DFT results

Calculations on ZrPtO4 in I41md, No. 109 with GGA-PBEsol (remark: doubtful) yield a static dielectric constant of 22.2.

Calculations on YAuPb in P63/mmc, No. 194 with r2SCAN meta-GGA yield a volume of 24.7 Å³/atom. Experiment gives YAuPb (F-43m) a volume of 25.39 Å³/atom (diffraction).